DFT results

| Compound | Space group | Case | Method | Volume [Å³/atom] | observed |
|---|---|---|---|---|---|
| AuNi2 | I4/mmm | spins alternating (100) planes | DFT-PBEsol | 13 | - |
| WNbS4 | No. 187 | - | r2SCAN+rVV10 | 19 | - |
| ordered InGa0.5Al0.5O3 | No. 187 | - | SevenNet-l3i5 (machine-learned potential) | 12 | - |
| NaPtInPb | F-43m | - | PET-OMat-S (machine-learned potential) | 21 | - |
| Ti3CN2 | No. 11 | - | PET-OMat-S (machine-learned potential) | 10 | - |
| RbOs2O6 | Fd-3m | +3% uniaxial strain along [001] | PET-MAD-S 1.6 (machine-learned potential) | 15 | unstrained RbOs2O6 (Fd-3m): volume = 14.37 Å³/atom (300 K, diffraction) |
| PbTiSr2O6 | No. 87 | - | PBE+U | 14 | - |
| ordered AlSe0.75S0.25 | No. 156 | - | PBE+D3(BJ) | 24 | - |